GGA-PBEsol run on BaNi2P2O8 [R-3, rhombohedral] (remark: doubtful) finished: electron effective mass = 7.71 m₀
HSE06@PBE run on NaLiNb2O6 [R3], +3.6% biaxial strain in the (0001) plane, other dimensions held finished: calculated bandgap energy = 4.90 eV
r²SCAN run on Ga7AlSb8 [Pmm2] (remark: doubtful: it includes the strain energy of another functional's geometry) finished: E_f = -0.25 eV atom⁻¹
MACE-MPA-0+D3(BJ) (machine-learned potential) run on chalcopyrite MgSiN2 finished: E_f = -1.34 eV atom⁻¹
GGA-PBEsol run on iron selenide FeSe [Fm-3m, cubic], at a pressure of 3 GPa finished: bulk modulus B = 91 GPa [experiment: FeSe (P4/nmm) at ambient pressure: bulk modulus 31 GPa (high-resolution neutron powder diffraction)]
PET-MAD-S 1.6 (machine-learned potential) run on ordered GeS0.5Se0.5, two-dimensional crystal (remark: doubtful: it relaxed to a cell whose proportions differ from the given one's by over 8%) finished: in-plane ⟨Y2D⟩ = 27.26 N/m
GGA-PBE run on barium titanium tin oxide Ba3Ti2SnO9 [P4/mmm, tetragonal], (100)-plane biaxial strain: +0.8% finished: calculated bandgap energy = 1.76 eV
DFT-LDA run on TiCO4 [Cmmm, orthorhombic] finished: calculated bandgap energy = 0.00 eV
SevenNet-l3i5+D3(BJ) (machine-learned potential) run on lutetium tantalum oxide LuTaO4 [P-4m2, tetragonal] finished: volume per atom = 10.9 A^3/atom [experiment: LuTaO4 (P2/c): volume 11.92 Å³/atom (diffraction)]
GGA-PBE run on NbTa2O6 [P-3m1] finished: density of states N(E) averaged over approximately EF ± 0.2 eV = 0.559 states/eV per atom
GGA-PBE run on molybdenum manganese boride MoMnB2 [I4_1md, tetragonal] finished: magnetization M = 0.45 μ_B/atom
GGA-PBEsol run on intermetallic MnFe3 [P4/mmm, tetragonal], (100)-plane biaxial strain: +2% finished: volume per atom = 10.9 A^3/atom
MACE-MPA-0 (machine-learned potential) run on intermetallic Fe7Co4Ni3 [P4mm, tetragonal], sheared by +0.75% between the [110] and [001] axes finished: energy difference ΔE with respect to the unstrained lattice = 0.268 meV per atom, shear component of the stress tensor = 0.976 GPa
GGA-PBEsol run on InGaNSb [P3m1, trigonal] finished: volume per atom = 21.4 A^3/atom
GFN1-xTB (tight binding) run on In5GaN6 [P3m1] finished: volume per atom = 16.6 A^3/atom
PET-OMat-S (machine-learned potential) run on intermetallic Ta2MoCo9 [R-3m, rhombohedral], -0.8% [0001] uniaxial strain finished: volume per atom = 11.8 A^3/atom